At the HSE06+D3 level, triclinic SeS (space group P1) shows a calculated VBM–CBM gap of 2.65 eV. According to r²SCAN+D3(BJ), trigonal ordered Ga<sub>0.75</sub>Al<sub>0.25</sub>Te<sub>0.25</sub>Se<sub>0.75</sub> (space group P3m1) has a calculated VBM–CBM gap of 0.94 eV. According to DD-PBE0, C5FeO5 (space group C2/c) (at 1.5 GPa) has a calculated VBM–CBM gap of 6.50 eV. According to HISS, rhombohedral Au<sub>2</sub>NiSn (space group R3m) has a calculated VBM–CBM gap of 0.00 eV. At the HSE06 level, Li2HgSnSSe3 (space group Cm) shows a calculated VBM–CBM gap of 1.88 eV. At the PBEsol+SOC level, cubic CrIr<sub>2</sub>Ge (space group Fm-3m) shows a calculated VBM–CBM gap of 0.00 eV. At the TASK level, hexagonal ordered In<sub>0.25</sub>Al<sub>0.75</sub>Se (space group P6<sub>3</sub>mc) shows a calculated VBM–CBM gap of 2.01 eV. At the PBEsol+U level, wurtz-kesterite Li<sub>2</sub>ZnSnS<sub>4</sub> shows a calculated VBM–CBM gap of 2.30 eV. Measurements on it find a band gap of 2.87 eV (powder, diffuse reflectance). According to PBEsol, Heusler Co<sub>2</sub>MnGa (+3.6% biaxial strain parallel to (001), zero out-of-plane strain) has a calculated VBM–CBM gap of 0.00 eV. When unstrained Co2MnGa (Fm-3m) is measured, the band gap is 0 eV (a metal, no gap). At the HSE06 level, monoclinic Ca<sub>2</sub>LaInS<sub>4</sub> (space group P2/m) shows a calculated VBM–CBM gap of 0.44 eV. According to HSE06, trigonal RbLiGeF<sub>6</sub> (space group P312) has a calculated VBM–CBM gap of 8.67 eV. According to LAK, BaCrO4 (space group I41/a) (-1% uniaxial strain along [100]) has a calculated VBM–CBM gap of 2.81 eV. Experiment gives unstrained BaCrO4 (Pnma) a band gap of 2.6 eV.